Within MS2, a neutral Al vacancy (next to 6 Al and 4 Ir) in MoRu2Ir2Al4 (P3m1) (36-atom cell) (remark: doubtful: a label or description may not fit the structure that was computed) is found to have a density of electronic states g(E) within roughly 0.4 eV on either side of the Fermi level of 0.652 states/eV per atom. Within DFT (PBEsol), SnGe7 (R3m) is found to have a density of electronic states g(E) within roughly 0.4 eV on either side of the Fermi level of 0.076 states/eV per atom. Within DFT (PBE), a 2D form of TaZrHfS6 (remark: doubtful) is found to have a density of electronic states g(E) within roughly 0.4 eV on either side of the Fermi level of 0.325 states/eV per atom. Within DFT (PBEsol), C substituting for N in TiMoN2 (P-3m1) (1 in 18) is found to have a density of electronic states g(E) within roughly 0.4 eV on either side of the Fermi level of 0.388 states/eV per atom. In experiments on In (I4/mmm), the plasma energy is 10.9 eV (unrestricted Drude plus two-Lorentz fit). Within DFT (PBE), In (Im-3m) is found to have a density of electronic states g(E) within roughly 0.4 eV on either side of the Fermi level of 0.496 states/eV per atom, a Drude ħω_p (rms average over x, y and z) of 9.893 eV and a ρ_0λ averaged over transport directions of 7.516 10⁻¹⁶ Ω m². Within r2SCAN meta-GGA, N replacing C (N_{C}) (next to 3 Nb and 2 Ta) in NbTaC2 (P-6) (x_N = 16.7%) (remark: doubtful: the cell's symmetry or starting geometry may have kept it from a lower structure) is found to have a density of electronic states g(E) within roughly 0.4 eV on either side of the Fermi level of 0.461 states/eV per atom. Within DFT (PBE), a neutral C vacancy defect (Vac_{C}) in Si4Ge3C (P-43m) (32-atom supercell) is found to have a density of electronic states g(E) within roughly 0.4 eV on either side of the Fermi level of 0.222 states/eV per atom. Within DFT (PBEsol), Sr3TaNb2O9 (P-3m1) is found to have a density of electronic states g(E) within roughly 0.4 eV on either side of the Fermi level of 0.226 states/eV per atom and a mixing energy relative to SrTaO3 and SrNbO3 in the Pm-3m structure of -6.543 meV atom⁻¹. Within DFT (PBE), NbNBr (P3m1) is found to have a density of electronic states g(E) within roughly 0.4 eV on either side of the Fermi level of 0.476 states/eV per atom. Within DFT (PBE), P replacing N (P_{N}) in delta′-NbN (P6_3/mmc) (x_P = 12.5%) is found to have a density of electronic states g(E) within roughly 0.4 eV on either side of the Fermi level of 0.276 states/eV per atom. A neutral Ru vacancy in hcp Ru (P63/mmc) (36-atom cell) was studied in DFT (PBEsol), where its density of electronic states g(E) within roughly 0.4 eV on either side of the Fermi level equals 0.832 states/eV per atom. A neutral W vacancy defect (Vac_{W}) in a sheet of WNbS3Se (36-atom supercell) was studied in DFT-LDA, where its density of electronic states g(E) within roughly 0.4 eV on either side of the Fermi level equals 0.485 states/eV per atom. Within optB88-vdW, Co substituting for Pd (next to 4 Ni and 8 Pd) in Pd3Ni5 (Pm) (8.33% Co) is found to have a density of electronic states g(E) within roughly 0.4 eV on either side of the Fermi level of 1.583 states/eV per atom, a spin polarization near the Fermi level of -66.80 %, a total magnetic moment per cell of 18.88 μB and a maximum spin magnetic moment on a single atom of 1.940 μB. Within DFT (PBEsol), B replacing C (B_{C}) (site 1 of 3) in Al2NbTi4C3 (R3m) (site fraction 1/12) is found to have a density of electronic states g(E) within roughly 0.4 eV on either side of the Fermi level of 0.347 states/eV per atom. Within GFN1-xTB (tight binding), B replacing Si (B_{Si}) (site 1 of 3) in CSi5 (C2/m) (x_B = 2.5%) is found to have a density of electronic states g(E) within roughly 0.4 eV on either side of the Fermi level of 0.181 states/eV per atom. Within r2SCAN meta-GGA, a neutral W vacancy defect (Vac_{W}) in WZrC (P3m1) (27-atom supercell) is found to have a density of electronic states g(E) within roughly 0.4 eV on either side of the Fermi level of 0.459 states/eV per atom.